Computed values

DFT (r2SCAN) run on scandium iron tin carbide Sc2FeSnC (P4/mmm, tetragonal) finished: net magnetic moment μ = 0.00 μB per atom
DFT (r2SCAN) run on sodium silver fluoride Na2AgF4 (P2_1/c, monoclinic) finished: net magnetic moment μ = 0.00 μB per atom
r²SCAN+rVV10 run on Nb2WSe2S4 (Cm, monoclinic) finished: net magnetic moment μ = 0.00 μB per atom
r²SCAN+rVV10 run on potassium cerium indium sulfide K2Ce2InS6 (C2/m, monoclinic) finished: net magnetic moment μ = 0.09 μB per atom
r²SCAN+rVV10 run on sodium lanthanum protactinium selenide Na2La2PaSe6 (C2/m, monoclinic) finished: net magnetic moment μ = 0.09 μB per atom
DFT (r2SCAN) run on Sc-Au-Sn compound Sc2AuSn (I4/mmm, tetragonal) finished: net magnetic moment μ = 0.00 μB per atom
r²SCAN+U run on yttrium titanium oxide YTiO3 (Cc, monoclinic) finished: net magnetic moment μ = 0.00 μB per atom [experiment: YTiO3 (orthorhombic GdFeO3-type perovskite, Pnma): saturation moment per atom = 0.168 μB (single crystal, 5 K, SQUID magnetometry)]
r²SCAN+U run on FeP4O11 (P2_1/c, monoclinic) finished: net magnetic moment μ = 0.00 μB per atom